First-principles data

Q: What does LDA give for hexagonal CHf2N (P-6m2, #187)?
A: The mean density of states in a window of roughly ±0.4 eV centred on EF is 0.240 states/eV per atom.

When AsBaCdF (P4/nmm) is measured, a = 4.401 Å (powder).
Q: What does GGA-PBE give for tetragonal AsBaCdF (P4/nmm, #129)?
A: The ρ is 5.953 g cm⁻³, the nearest-neighbor distance averaged over all atoms is 2.743 Å, the lattice constant a is 4.454 Å, the lattice parameter c is 9.665 Å and the mean interatomic distance between arsenic and its 4 nearest neighbouring atoms is 2.809 Å.

Task: estimate the GGA-PBEsol result for tetragonal AlInP2 (P-4m2, #115).
Answer: ρ 3.725 g cm⁻³, nearest-neighbor distance averaged over all atoms 2.419 Å, lattice constant a 4.005 Å, lattice parameter c 5.662 Å and mean interatomic distance between aluminum and its 4 nearest neighbouring atoms 2.383 Å

Task: estimate the GGA-PBEsol result for trigonal AlAs2Ga2InN2 (P3m1, #156) (2 + 2 superlattice).
Answer: ρ 5.419 g cm⁻³, nearest-neighbor distance averaged over all atoms 2.149 Å, lattice constant a 3.596 Å, lattice parameter c 25.12 Å, ⟨dNN⟩ for Al 1.887 Å and ⟨dNN⟩ for In 2.157 Å

Q: What does GGA-PBEsol give for CuAu-ordered Ga2SbAs (P-4m2) (1 + 1 superlattice) (remark: doubtful: the k-mesh, or the interpolation on it, may be too coarse)?
A: The Voigt–Reuss–Hill shear modulus is 31.70 GPa, the Young's modulus E in the Hill approximation is 80.30 GPa, the polycrystalline Poisson's ratio ν (Hill average) is 0.267, the Vickers hardness HV from an empirical formula is 4.787 GPa, the polycrystalline longitudinal sound velocity is 4.313 km s⁻¹ and the shear sound speed (polycrystalline) is 2.433 km s⁻¹.

Task: estimate the GGA-PBEsol result for orthorhombic S2Se2SnZr (Cmm2, #35) (4 + 4 superlattice).
Answer: volume per atom 25 Å3/atom

Q: What does HSEsol give for a sheet of SnS2 (two layers, turned 180°, S over S)?
A: The EA is 5.2 eV.

Q: What does r²SCAN give for rhombohedral Br3Cl3Cs2Sn (R-3m, #166) (2 + 2 superlattice)?
A: The volume per atom is 35 Å3/atom.

Experiment gives BaO2 (I4/mmm) a formation enthalpy of -629.7 kJ/mol (298 K).
Task: estimate the PBE+D3 result for tetragonal BaO2.
Answer: enthalpy of formation -2.1 eV per atom

Q: What does LDA give for a sheet of GaTe (two layers, parallel, Te over a hollow) (remark: doubtful)?
A: The EA is 4.3 eV.

Task: estimate the WC result for a two-dimensional structure of Te2V (two layers, parallel, Te over a hollow).
Answer: highest spin moment of any atom 0.942 Bohr magnetons

Q: What does HSEsol give for orthorhombic O4VW (Pnc2, #30)?
A: The net magnetization is 0.5 Bohr magnetons per atom.